First-principles data

When orthorhombic RhV [#51] is calculated with DFT-PBEsol, the atomic volume is 13.2 Å3/atom. In experiments on RhV (P4/mmm), the volume is 13.58 Å³/atom (diffraction).

We ran r2SCAN+D3(BJ) on monoclinic Ga5InTe3Se3 [#8] (at 1 gigapascals) and found that its atomic volume is 27.4 Å3/atom.

When tetragonal MgCuAgSiS4 [#82] is calculated with PET-OMAD-S+D3(BJ) (machine-learned potential), the atomic volume is 19.0 Å3/atom.

When monoclinic SnAg2BaSSe3 [#8] is calculated with MACE-MPA-0 (machine-learned potential), the atomic volume is 28.0 Å3/atom.

When orthorhombic Ag2Ir2Ca3SrN2 [#69] is calculated with DFT-PBEsol, the atomic volume is 19.5 Å3/atom.

We ran r2SCAN+D3(BJ) on orthorhombic C2N2Se3 [#62] and found that its atomic volume is 21.1 Å3/atom. Experiment gives C2N2Se3 (Pnma) a volume of 21.32 Å³/atom (125 K, diffraction).

When trigonal In4Cu6AgAu [#156] is calculated with DFT (r2SCAN), the atomic volume is 16.0 Å3/atom.

When rhombohedral Ta3TiC3Si [#160] is calculated with DFT-PBEsol, the atomic volume is 12.1 Å3/atom.

We ran r2SCAN+D3(BJ) on CIF3 [Cmc21] and found that its atomic volume is 19.4 Å3/atom.

We ran PET-OMat-S (machine-learned potential) on tetragonal In2AsSb [#115] and found that its atomic volume is 33.0 Å3/atom.

We ran DFT-PBEsol on rhombohedral Zn2Cd3Te5 [#160] and found that its atomic volume is 31.7 Å3/atom.

When cubic Li9NTe3 [#221] is calculated with WC, the atomic volume is 17.4 Å3/atom.

When rhombohedral CdPb4S3Se2 [#160] is calculated with hybrid DFT (HSE06), the atomic volume is 26.3 Å3/atom.

We ran PET-MAD-S 1.6 (machine-learned potential) on cubic GaWCl6 [#216] and found that its atomic volume is 27.8 Å3/atom.

When tetragonal GaInCu2Pt4 [#139] is calculated with DFT (r2SCAN), the atomic volume is 14.8 Å3/atom.

We ran PET-MAD-S 1.6 (machine-learned potential) on HfSi4C4Sn [Cm] (+1.5% biaxial strain in the (001) plane) and found that its atomic volume is 14.0 Å3/atom.

We ran DFT-PBEsol on tetragonal Cu4Zr6ScY [#107] (remark: doubtful: it relaxed to a cell whose proportions differ from the given one's by over 8%) and found that its atomic volume is 19.2 Å3/atom.

When tetragonal InCuBa2O3S [#129] is calculated with DFT-PBEsol, the atomic volume is 17.4 Å3/atom.

We ran PET-OMat-S (machine-learned potential) on cubic Co3Ru5 [#229] and found that its atomic volume is 13.1 Å3/atom.

When Mn3Ir [I4/mmm] (+1.2% biaxial strain in the (001) plane) is calculated with DFT-PBEsol, the atomic volume is 11.5 Å3/atom.

We ran DFT-PBEsol on rhombohedral ScCsO2 [#166] and found that its atomic volume is 15.7 Å3/atom.

We ran hybrid DFT (HSE06) on Tl2SeCl4Br2 [I4/mmm] (+1.5% biaxial strain in the (001) plane) and found that its atomic volume is 30.4 Å3/atom.

When orthorhombic PtCoFe2La2B4 [#21] (-0.75% axial strain in the [001] direction) is calculated with DFT-PBEsol, the atomic volume is 13.6 Å3/atom.

When orthorhombic Ba2ZnPBi [#36] is calculated with DFT-PBEsol, the atomic volume is 31.5 Å3/atom.

We ran DFT-PBEsol on monoclinic BiLaRb2S4 [#10] (at 2 gigapascals) and found that its atomic volume is 27.6 Å3/atom.

When tetragonal PdNiYb2Sb2 [#115] is calculated with mBEEF (remark: doubtful), the atomic volume is 21.9 Å3/atom.

When tetragonal Sn2GePb [#122] (+1.5% axial strain in the [001] direction) is calculated with DFT (r2SCAN), the atomic volume is 33.5 Å3/atom.

When rhombohedral C4F6 [#166] (at 1.5 gigapascals) is calculated with r2SCAN+D3(BJ), the atomic volume is 12.0 Å3/atom.

We ran WC on zincblende MgTe (biaxial ε∥ = +0.5%, (110) plane) and found that its atomic volume is 33.7 Å3/atom. Experimentally, unstrained MgTe (P63mc) has a volume of 32.42 Å³/atom (diffraction).

When monoclinic GeCl4 [#15] is calculated with rev-vdW-DF2, the atomic volume is 28.9 Å3/atom. In experiments on GeCl4 (P21/c), the volume is 29.76 Å³/atom (193 K, diffraction).

When cubic BiPtMgLi [#216] is calculated with DFT (r2SCAN), the atomic volume is 18.4 Å3/atom.

We ran MACE-MPA-0 (machine-learned potential) on tetragonal TaLuO4 [#88] (at 20 gigapascals) and found that its atomic volume is 10.7 Å3/atom. In the lab, TaLuO4 (P2/c) at ambient pressure shows a volume of 11.92 Å³/atom (diffraction).